{"formula": "TaSbO5", "sg": "Pm", "xc": "GGA-PBE", "energy of formation [eV per atom]": -2.03}
{"formula": "AgCu2Sn", "sg": "Pm", "xc": "LDA", "lattice constant a [Å]": 4.793, "lattice constant b [Å]": 4.323, "lattice constant c [Å]": 5.732, "density [g/cm³]": 9.893, "mean distance to the nearest neighbour [Å]": 2.629, "β of the conventional cell [°]": 91.19}
{"formula": "HfZrSe2Te2", "case": "2D slab", "xc": "LDA", "work function [eV]": 5.10}
{"formula": "MgZnO2", "sg": "Cm", "xc": "LDA", "remark": "doubtful: it includes the strain energy of another functional's geometry", "energy of formation [eV per atom]": -2.31}
{"formula": "delafossite AgScO2", "sg": "R-3m", "xc": "PET-OMat-S (machine-learned potential)", "volume [Å³ per atom]": 14.2}
{"formula": "In2GaAlO6", "sg": "P-6m2", "xc": "LDA", "mean electron mass [electron masses]": 0.22}
{"formula": "GeO2", "sg": "C2221", "xc": "GGA-PBE", "lowest optical phonon at the zone centre (negative if imaginary) [cm⁻¹]": -79.05}
{"formula": "HfSSe", "sg": "P3m1", "case": "under biaxial strain of -1% in the (0001) plane", "xc": "PET-OMAD-S+D3(BJ) (machine-learned potential)", "energy relative to the unstrained cell [meV/atom]": 1.937, "mean in-plane stress, positive in tension [GPa]": -1.469}
{"formula": "KRbCd2F6", "sg": "Fm-3m", "xc": "GGA-PBE", "remark": "doubtful", "hole mass (harmonic mean over directions) [m_e]": 0.967}
{"formula": "Hg7ZnSe3Te5", "sg": "R3m", "xc": "PET-OMAD-S (machine-learned potential)", "volume [Å³ per atom]": 31.6}
{"formula": "AuCrTe2", "sg": "P-3m1", "xc": "GGA-PBE", "density [g/cm³]": 8.772, "mean distance to the nearest neighbour [Å]": 2.848, "lattice constant a [Å]": 4.321, "lattice constant c [Å]": 5.902, "mean distance from the Te site to its 6 nearest neighbours [Å]": 2.902}
{"formula": "CsCl-type YZn", "xc": "GGA-PBE", "density [g/cm³]": 5.604, "mean distance to the nearest neighbour [Å]": 3.097, "lattice constant a [Å]": 3.576, "mean distance from the Y site to its 8 nearest neighbours [Å]": 3.097, "observed": "a = 3.577 Å (CsCl type, 298 K)"}
{"formula": "Sb2S3", "sg": "R-3m", "xc": "PBE+D3(BJ)", "elastic constant C33 [GPa]": 40.79, "elastic constant C44 [GPa]": 23.74}
{"formula": "In2ScTiO6", "sg": "I4/m", "case": "in the La2ScTiO6 lattice", "xc": "GGA-PBE", "calculated band gap [eV]": 0.00}
{"formula": "LaNi2Ge2", "sg": "I4/mmm", "case": "+0.5% uniaxial strain along [001]", "xc": "GGA-PBEsol", "lowest optical phonon at the zone centre (negative if imaginary) [cm⁻¹]": 27.14}
{"formula": "GeSiS2Se2", "sg": "P1", "case": "P1 order with 67% unlike pairs", "xc": "HSE06+D3(BJ)", "remark": "doubtful: it includes the strain energy of another functional's geometry", "energy relative to the C2 order with 67% unlike pairs [meV/atom]": 0.680}
{"formula": "GaAl3N4", "sg": "Pm", "xc": "TASK", "hole mass (harmonic mean over directions) [m_e]": 0.701}
{"formula": "Cd2ZnSSe2", "sg": "Cm", "xc": "MACE-MPA-0 (machine-learned potential)", "volume [Å³ per atom]": 26.6}
{"formula": "wurtzite MgO", "sg": "P63mc", "xc": "GGA-PBE", "volume [Å³ per atom]": 12.2, "observed": "MgO (Fm-3m): volume = 9.34 Å³/atom (300 K, diffraction)"}
{"formula": "ZrSi2O6", "sg": "C2", "case": "+2% strain along [100], no Poisson relaxation", "xc": "HSE06@PBE", "calculated smallest direct gap [eV]": 7.021}
{"formula": "B5AlN6", "sg": "R3", "xc": "r²SCAN", "density [g/cm³]": 3.459, "mean distance to the nearest neighbour [Å]": 1.592, "lattice constant a [Å]": 4.596, "lattice constant c [Å]": 13.00, "mean distance from the B site to its 4 nearest neighbours [Å]": 1.595}
{"formula": "ScGe2SbTe5", "sg": "P3m1", "xc": "rev-vdW-DF2", "volume [Å³ per atom]": 29.1}
{"formula": "Ge4Si5C5", "sg": "Cm", "case": "-1.2% [100] uniaxial strain", "xc": "r²SCAN", "longest distance from Si to its first shell of neighbours [Å]": 2.334, "mean transverse strain [%]": 0.295}
{"formula": "Pb3HgS2Se2", "sg": "Cm", "xc": "r²SCAN", "mean electron mass [electron masses]": 0.32}